First-principles data

With r2SCAN, we obtain for GaCo$_{4}$VMn$_{2}$ (space group Amm2) (remark: doubtful) a formation energy of -0.28 eV/atom.

With PBEsol, we obtain for GaInB$_{3}$Sb$_{5}$ (space group Cm) a formation energy of 0.32 eV/atom.

Calculations on fluorite-type PtAl2 (space group Fm-3m) with r2SCAN yield a formation energy of -0.97 eV/atom. In the lab, it shows a formation enthalpy of -252 kJ/mol (quoted from the de Boer and Pretorius compilations).

With r²SCAN+D3(BJ), we obtain for W3Se3S2Te (space group Cm) a formation energy of -0.63 eV/atom.

Calculations on Y2IrNi (space group Amm2) with LDA (remark: doubtful: it includes the strain energy of another functional's geometry) yield a formation energy of -0.62 eV/atom.

With PBEsol, we obtain for Cd$_{2}$ZnPd$_{3}$Y$_{3}$ (space group Amm2) a formation energy of -0.72 eV/atom.

With WC, we obtain for Sn$_{2}$SiTeSe$_{2}$S (space group Cm) (remark: doubtful: it includes the strain energy of another functional's geometry) a formation energy of -0.31 eV/atom.

Calculations on SnTiS$_{2}$Se$_{2}$ (space group Imm2) with r²SCAN-L (remark: doubtful: it includes the strain energy of another functional's geometry) yield a formation energy of -0.85 eV/atom.